According to MGGAC, cubic BAs [F-43m] has an energy at which optical absorption first reaches 10 per micrometre of 4.061 eV, a reflectivity at 589 nm of 24.93 %, a refractive index at a wavelength of 589 nm of 2.994, a k at 589 nm of 0.000, a refractive index at a wavelength of 193 nm of 4.981 and a k at 193 nm of 3.903. When it is measured, the refractive index is 3.04 (at 908 nm, Fabry-Perot interference). At the rev-vdW-DF2 level, LiCuRuBr$_{6}$ [No. 146] shows an energy at which optical absorption first reaches 10 per micrometre of 0.294 eV, a reflectivity at 589 nm of 20.52 %, a refractive index at a wavelength of 589 nm of 2.372, a k at 589 nm of 0.753, a refractive index at a wavelength of 193 nm of 2.086 and a k at 193 nm of 0.764. According to HSE06, ordered In$_{0.5}$Ga$_{1.5}$S$_{3}$ [No. 1] has an energy at which optical absorption first reaches 10 per micrometre of 4.151 eV, a reflectivity at 589 nm of 16.83 %, a refractive index at a wavelength of 589 nm of 2.392, a k at 589 nm of 0.000, a refractive index at a wavelength of 193 nm of 2.698 and a k at 193 nm of 1.523. According to HSE06, Zn$_{3}$TeSe$_{2}$ [No. 24] has an energy at which optical absorption first reaches 10 per micrometre of 3.114 eV, a reflectivity at 589 nm of 28.16 %, a refractive index at a wavelength of 589 nm of 3.256, a k at 589 nm of 0.122, a refractive index at a wavelength of 193 nm of 1.780 and a k at 193 nm of 2.512. According to EV93, Cs2NiBrCl5 [I4mm] has an energy at which optical absorption first reaches 10 per micrometre of 1.325 eV, a reflectivity at 589 nm of 5.344 %, a refractive index at a wavelength of 589 nm of 1.317, a k at 589 nm of 0.444, a refractive index at a wavelength of 193 nm of 1.754 and a k at 193 nm of 0.001. At the r²SCAN level, YScGa$_{6}$Al$_{4}$N$_{12}$ [No. 5] shows an energy at which optical absorption first reaches 10 per micrometre of 4.122 eV, a reflectivity at 589 nm of 16.99 %, a refractive index at a wavelength of 589 nm of 2.402, a k at 589 nm of 0.000, a refractive index at a wavelength of 193 nm of 2.751 and a k at 193 nm of 1.611. At the r²SCAN+D3(BJ) level, V$_{2}$Se$_{3}$SH$_{2}$ [No. 6] shows an energy at which optical absorption first reaches 10 per micrometre of 1.955 eV, a reflectivity at 589 nm of 48.99 %, a refractive index at a wavelength of 589 nm of 5.481, a k at 589 nm of 0.987, a refractive index at a wavelength of 193 nm of 1.042 and a k at 193 nm of 1.779. According to MVS, In$_{4}$Hf$_{3}$O$_{12}$ [No. 1] has an energy at which optical absorption first reaches 10 per micrometre of 5.023 eV, a reflectivity at 589 nm of 11.54 %, a refractive index at a wavelength of 589 nm of 2.029, a k at 589 nm of 0.000, a refractive index at a wavelength of 193 nm of 2.471 and a k at 193 nm of 0.641. According to PBEsol, C [Fd-3m] has an energy at which optical absorption first reaches 10 per micrometre of 5.624 eV, a reflectivity at 589 nm of 17.74 %, a refractive index at a wavelength of 589 nm of 2.456, a k at 589 nm of 0.000, a refractive index at a wavelength of 193 nm of 3.027 and a k at 193 nm of 0.332. Experiment gives it a refractive index of 2.42 (diamond, at 514.5 nm). According to r²SCAN+rVV10, ordered FeSi$_{0.5}$Ge$_{3.5}$As$_{1.5}$P$_{2.5}$ [No. 1] has an energy at which optical absorption first reaches 10 per micrometre of 1.789 eV, a reflectivity at 589 nm of 47.56 %, a refractive index at a wavelength of 589 nm of 5.255, a k at 589 nm of 0.980, a refractive index at a wavelength of 193 nm of 1.433 and a k at 193 nm of 3.021. According to HSE06, ordered Mg$_{4}$SnSe$_{2.5}$S$_{0.5}$Te$_{2}$ [No. 6] has an energy at which optical absorption first reaches 10 per micrometre of 2.318 eV, a reflectivity at 589 nm of 33.41 %, a refractive index at a wavelength of 589 nm of 3.735, a k at 589 nm of 0.114, a refractive index at a wavelength of 193 nm of 2.030 and a k at 193 nm of 2.158. According to r²SCANh, sodium thioarsenate [No. 31] has an energy at which optical absorption first reaches 10 per micrometre of 3.988 eV, a reflectivity at 589 nm of 10.55 %, a refractive index at a wavelength of 589 nm of 1.962, a k at 589 nm of 0.000, a refractive index at a wavelength of 193 nm of 2.184 and a k at 193 nm of 0.844. According to PBEsol, ordered ZrMo$_{0.5}$W$_{1.5}$O$_{8}$ [No. 1] has an energy at which optical absorption first reaches 10 per micrometre of 3.340 eV, a reflectivity at 589 nm of 19.86 %, a refractive index at a wavelength of 589 nm of 2.608, a k at 589 nm of 0.000, a refractive index at a wavelength of 193 nm of 1.995 and a k at 193 nm of 1.296. According to MS-PBEl, Al3 Ga1 S2 Se2 Te2 [P1, #1] has an energy at which optical absorption first reaches 10 per micrometre of 3.379 eV, a reflectivity at 589 nm of 20.76 %, a refractive index at a wavelength of 589 nm of 2.674, a k at 589 nm of 0.000, a refractive index at a wavelength of 193 nm of 2.116 and a k at 193 nm of 1.986. According to HSE06, rock-salt KBr [Fm-3m] has an energy at which optical absorption first reaches 10 per micrometre of 6.359 eV, a reflectivity at 589 nm of 5.304 %, a refractive index at a wavelength of 589 nm of 1.598, a k at 589 nm of 0.000, a refractive index at a wavelength of 193 nm of 1.919 and a k at 193 nm of 0.158. Measurements on it find a refractive index of 1.52 (at 10000 nm). At the DD-r²SCANH level, Ag4SiGeS6 [Cm] shows an energy at which optical absorption first reaches 10 per micrometre of 2.926 eV, a reflectivity at 589 nm of 20.54 %, a refractive index at a wavelength of 589 nm of 2.658, a k at 589 nm of 0.000, a refractive index at a wavelength of 193 nm of 2.526 and a k at 193 nm of 1.479.